First-principles data

GeSi₃C₃Sn (P3m1, No. 156) by rev-vdW-DF2 -> average volume per atom 14.2 A^3/atom
MgSiO₃ (magnesium metasilicate) (Cm, No. 8) by PBE (remark: doubtful) -> hole eff. mass (directional harmonic avg.) 1.573 m_0
SiGe (Pmna, No. 53), shear strain of +4.5% between the [100] and [010] directions by GFN1-xTB (tight binding) (remark: without LO-TO splitting) -> ω_max(Γ) 436 cm^-1; vs observed: Si0.5Ge0.5 (diamond-type random alloy, Fd-3m): highest zone-centre phonon 490 cm⁻¹ (film, 300 K, Raman scattering)
Bi₂Ag₂Au (Cmce, No. 64), (100)-plane biaxial strain: +1.2% by PBEsol (remark: doubtful) -> near-Fermi-level density of states (DOS, window half-width ≈ 0.2 eV) 0.415 states/eV per atom
VZrN₂ (P-6m2, No. 187) by MACE-MPA-0 (machine-learned potential) -> bulk modulus 215 GPa
Ru4CSi3 (R3) by PBEsol -> average volume per atom 12.4 A^3/atom
β-quartz beryllium fluoride by PBE (remark: doubtful) -> average volume per atom 12.6 A^3/atom; vs observed: volume 12.43 Å³/atom (diffraction)
LiNbO3-type magnesium metastannate, uniaxial strain ε = -1% along [0001] by PET-OMat-S (machine-learned potential) -> average volume per atom 11.5 A^3/atom
2H-aluminum phosphide by PBEsol -> εs 10.6; vs observed: AlP (zincblende, F-43m): static permittivity 9.8 (298 K)
LuTaO₄ (lutetium tantalate) (P2₁, No. 4) by PBE -> mass density 9.880 g/cm^3, average nearest-neighbor distance ⟨dNN⟩ 2.039 angstrom, lattice parameter along the a axis 5.147 angstrom, unit cell dimension b 5.175 angstrom, c 5.363 angstrom, conventional unit cell angle β 98.87 degrees; vs observed: LuTaO4 (phase not stated): density 9.75 g/cm³
ZnMgO₂ (Cm, No. 8), Cm-type order, 50% pairs of dissimilar atoms by MACE-MPA-0 (machine-learned potential) -> total energy with respect to the Cm configuration with 56% unlike-atom pairs 1.334 meV/atom
Ga₃InAs₃Sb (Amm2, No. 38) by PBEsol -> lowest optical-branch frequency at the BZ center (negative for an imaginary mode) 43.46 cm^-1
WTa₄N₄Cl₄ (P3m1, No. 156), 6 GPa by vdW-DF-cx -> near-Fermi-level density of states (DOS, window half-width ≈ 0.4 eV) 0.466 states/eV per atom
AlAgCs₂I₆ (P4/mmm, No. 123) by PET-OMAD-S (machine-learned potential) -> Hill-averaged shear modulus GH 8.59 GPa, isotropic Young's modulus in the Voigt–Reuss–Hill (VRH) scheme 22.50 GPa, elastic constant C11 40.97 GPa, elastic constant C12 11.53 GPa, elastic constant C13 10.25 GPa, elastic constant C33 32.35 GPa
W3VS8 (P-6m2), -2.25% biaxial strain in the (0001) plane by r2SCAN -> calculated energy gap 0.00 eV
Al₂Ga₃InP₂As₄ (P1, No. 1), +2% [100] uniaxial strain, lateral dimensions fixed by r2SCAN -> calculated energy gap 1.41 eV